When In5As3S3 (space group No. 25) is calculated with r2SCAN+rVV10, the bulk elastic modulus is 37 GPa.

We ran MPB, on r2SCAN with the gap of HSE06 on ZnGa2GeN4 (space group No. 121) and found that its min. pitch of two adjacent waveguides operating at 532 nm is 709 nm.

We ran r2SCAN on Fe2Rh5Si (space group No. 123) and found that its total magnetic moment per atom is 1.07 μB/atom.

When Sc7Co2Te2 (space group Imm2) is calculated with r2SCAN, the largest atomic magnetic moment is 0.31 μB, the net magnetization is 0.00 T, the absolute DOS spin polarization at EF is 0.00 % and the magnetic energy difference ΔE = E_other − EFM (lowest-energy other order) is -8 meV per magnetic atom.

We ran r2SCAN+rVV10 on Pb3Sb8 (space group No. 166) and found that its bandwidth of hyperbolic dispersion is 0.00 eV, its chroma is 1, its CIELAB lightness is 91, its color coordinate a* is -1, its CIE 1976 colour parameter b* is 0.0 and its minimum plasma frequency over polarization directions is 1.82 eV.

We ran r2SCAN+rVV10 on ErBi2O4I (space group No. 123) and found that its density is 8.98 g cm⁻³ and its energy relative to the most stable decomposition products is -59 meV per atom.

When Sc4PSe3 (space group No. 65) is calculated with PBEsol, the total magnetic moment per atom is 0.00 μB/atom.

We ran r2SCANh on SrIn2P2 (space group P63/mmc) and found that its V/N is 26.2 Å^3/atom. In experiments on it, the volume is 25.86 Å³/atom (90 K, diffraction).

When a (110)-oriented surface of Bi2O2(BO3) (space group No. 36) is calculated with r2SCAN, the workfunction is 5.18 eV.

We ran the Boltzmann equation for a metal (r2SCAN, scaled by Ziman's formula, with PBEsol's spin-orbit correction) on OsB (space group No. 187) and found that its ρph(77 K) from Ziman's formula (r2SCAN, with any SOC correction) is 0.82 uOhm cm.

When TiGeO4 (space group No. 65) (temperature: 300, mass of: Ge, mass: 300.0) is calculated with Boltzmann equation in the hybrid HSE06, with Ge's mass set to 300, the wave-like tunneling fraction of κL at 300 K from the HSE06 Boltzmann transport equation with one element's atomic mass altered is 2.51 %, the Γ_4ph/Γ_total of heat-carrying modes (300 K, BTE, HSE06, modified mass for one element) is 7.5 %, the MFP above which phonons carry half of the heat at 300 K (HSE06 Boltzmann transport, mass of one element altered) is 32.5 nm, the HSE06 phonon BTE thermal conductivity in the a direction at 300 K with a modified mass for one atomic species is 14.23 W m-1 K-1, the BTE-calculated LTC along the b axis at 300 K using the HSE06 hybrid functional with one element assigned a different mass is 15.85 W m-1 K-1 and the κ_lat,c (300 K, BTE, HSE06, mass substitution on one element) is 25.69 W m-1 K-1.

When LiSb4Te7 (space group No. 164) (wavelength: 633, thickness: 10) is calculated with r2SCAN+rVV10, the minimum plasma frequency over polarization directions is 1.00 eV, the principal plasma energy ratio ħω_p,mid/ħω_p,max is 1, the reflectance R at λ = 633 nm is 61 %, the localized surface plasmon resonance quality factor −ε1/ε2 at 633 nm is 0.00, the CIELAB lightness is 83 and the color coordinate a* is 0.00.

When Ga2TeSe2 (space group No. 109) is calculated with r2SCAN with independent particles and HSE06's gap, at long wavelengths, the long-wavelength birefringence in the independent-particle approximation is 0.003 and the long-wavelength refractive index (IPA) is 2.57.

When La4ZrN4 (space group No. 166) is calculated with r2SCAN, the spin polarization of the current (negative for minority spin) is 0.00 %, the smallest principal plasma frequency is 3.04 eV, the maximum plasma frequency over all directions is 3.66 eV, the resistivity–mean free path product is 18.5 10⁻¹⁶ Ω m², the resistivity–mean free path product along the most favorable axis is 16.8 10⁻¹⁶ Ω m² and the highest ρλ among the transport axes is 23.4 10⁻¹⁶ Ω m².

When Hf2Ti2C3 (space group No. 12) is calculated with r2SCAN+rVV10, for the best-conducting or the mean polarisation (remark: above a zero of ε1 at 1.46 eV that is too damped to count), the lowest plasmon energy (best-conducting or mean polarization) is 19.25 eV.

We ran HSE06 on wurtzite ZnS (space group P63mc) and found that its calculated bandgap is 3.44 eV. In the lab, it shows a band gap of 3.91 eV (2H, 2 K, gap at Gamma).